When CoSe (P63/mmc) (at 2 GPa) is calculated with vdW-DF-C09, the volume per atom is 14.4 Å3/atom. Experiment gives CoSe (P63/mmc) at ambient pressure a volume of 15.12 Å³/atom (diffraction).
When ordered Hf0.25Zr0.75O2 (Amm2) (biaxial ε_∥ = -3%, (001) plane) is calculated with HSE06@PBE, the computed energy gap is 6.32 eV.
When Sn3HfF10 (Pmmm) is calculated with AM05, the computed energy gap is 2.16 eV.
We ran r²SCAN on Heusler MnCo2Ti (remark: doubtful) and found that its DOS within ~0.2 eV of E_F is 0.349 states/eV per atom, its Fermi-surface average of v_F is 4.036 10⁵ m/s, its spin polarisation in the vicinity of the Fermi level is 78.50 %, its Voigt–Reuss–Hill shear modulus is 95.74 GPa, its Young's modulus E in the Hill approximation is 240.6 GPa and its stiffness matrix element C11 is 256.0 GPa.
We ran PBEsol on In2NAs (P3m1) (-1% biaxial strain in the (10-10) plane) and found that its lattice parameter c is 6.512 Å, its density is 6.279 g/cm3, its mean nearest-neighbour distance is 2.281 Å, its shortest As–X distance (X in the first shell) is 2.532 Å, its distance from arsenic to the furthest atom in its first coordination sphere is 2.634 Å and its ε_zz (z normal to the (10-10) plane) is 1.058 %.
When α-W2C (P-3m1) is calculated with optB88-vdW, the volume per atom is 12.7 Å3/atom.
When Sb2S3 (R-3m) (biaxial ε_∥ = +1.2%, (0001) plane) is calculated with HSE06, the computed lowest direct bandgap is 0.526 eV. Experiment gives unstrained Sb2S3 (Pnma) a smallest direct gap of 1.72 eV (single crystal, direct, optical absorption).
When Ga2La (P6/mmm) is calculated with PBEsol, the DOS within ~0.2 eV of E_F is 0.560 states/eV per atom and the Fermi-surface average of v_F is 4.643 10⁵ m/s.
When Pb3SnO4 (I4mm) (biaxial ε_∥ = +2.4%, (001) plane) is calculated with rev-vdW-DF2, the volume per atom is 20.0 Å3/atom.
We ran PBE on Ru4Ge3Si (R3) (-1.5% biaxial strain in the (0001) plane) (remark: doubtful: the gap is so narrow that the bands may be crossed or inverted) and found that its computed energy gap is 0.13 eV.
We ran rev-vdW-DF2 on ordered In0.5Al0.5P0.5Sb0.5 (P3m1) (biaxial ε_∥ = -3%, (11-20) plane) and found that its volume per atom is 27.0 Å3/atom.
When TlMo3Te3 (P63/m) (uniaxial ε_[0001] = -2.4%, ε_⊥ = 0) is calculated with PBEsol, the E_strain is 9.719 meV per atom and the applied uniaxial stress (σ > 0 for tension) is -5.128 GPa.
When TiMgO3 (C2/c) is calculated with PW91 (remark: doubtful), the average electron effective mass is 4.61 m0.
We ran AM05 on ZnCdBeSe3 (P3m1) and found that its average electron effective mass is 0.12 m0.
We ran PBE on TaNbCN (P3m1) (-2.4% biaxial strain in the (0001) plane) and found that its DOS within ~0.2 eV of E_F is 0.340 states/eV per atom and its Fermi-surface average of v_F is 4.791 10⁵ m/s.
We ran revPBE on ordered PbSi0.5Ge1.5 (Cm) (remark: doubtful: it includes the strain energy of another functional's geometry) and found that its formation energy per atom is 0.27 eV per atom.
When TaCoSi2 (Pmmm) is calculated with PBE (remark: without LO-TO splitting), the top zone-centre optical mode is 405 1/cm.
We ran PET-OMat-S (machine-learned potential) on Ta2CrN3 (P-6) and found that its formation energy per atom is -0.77 eV per atom.
When AlAs (F-43m) (lattice fixed to that of AlP) is calculated with MS2, the average electron effective mass is 0.30 m0. In the lab, unstrained AlAs (F-43m) shows an electron mass of 0.35 m_e (density-of-states, approximate).
When Al4Ni3 (Cm) is calculated with PBE, the DOS within ~0.2 eV of E_F is 0.354 states/eV per atom.
When Na2SnMoO6 (R-3) is calculated with LAK (remark: doubtful: it includes the strain energy of another functional's geometry), the formation energy per atom is -2.13 eV per atom.
We ran AM05 on PdCo (C2/m) and found that its computed energy gap is 0.00 eV. In the lab, Pd0.5Co0.5 (alloy) shows a band gap of 0 eV (metallic, no gap).
When tetragonal WMgSr2O6 is calculated with PBEsol, the volume per atom is 12.3 Å3/atom.
We ran PBEsol on PtNi4Zn5 (C2/m) (+3% uniaxial strain along [100], other dimensions held) and found that its mean nearest-neighbour distance is 2.486 Å, its shortest Ni–X distance (X in the first shell) is 2.458 Å and its distance from nickel to the furthest atom in its first coordination sphere is 2.745 Å.
When BiSbTe4 (P-6m2) is calculated with PBE+D3(BJ), the density is 7.558 g/cm3, the mean nearest-neighbour distance is 3.109 Å, the cell length a is 4.046 Å, the lattice parameter c is 13.04 Å and the average Sb-site bond length (6 nearest neighbors) is 3.077 Å.
When ordered NaMg0.5Cd0.5 (P63/mmc) is calculated with LDA, the DOS within ~0.2 eV of E_F is 0.502 states/eV per atom.
We ran PBEsol on FeSi-type OsSi (P213) and found that its K_0 is 234 GPa.
When monoclinic NaOH is calculated with PBEsol (remark: without LO-TO splitting), the top zone-centre optical mode is 3673 1/cm.
We ran PBEsol on α-LiFeO2-type InLiO2 and found that its lowest optical-branch frequency at the BZ center (negative for an imaginary mode) is 125.7 1/cm, its average ε_∞ is 4.411, its orientationally averaged refractive index in the long-wavelength limit is 2.100 and its birefringence (n_e − n_o) is -0.011.
When atokite (SnPd3) (uniaxial ε_[111] = +1%, ε_⊥ = 0) is calculated with PBEsol, the computed energy gap is 0.00 eV.
When SnRu3YSi (P-6m2) (biaxial ε_∥ = +3.6%, (0001) plane) is calculated with PBE, the magnetic moment per atom is 0.02 μB per atom.
When TiNi4SiO8 (F-43m) is calculated with PBEsol (remark: without LO-TO splitting), the top zone-centre optical mode is 753 1/cm.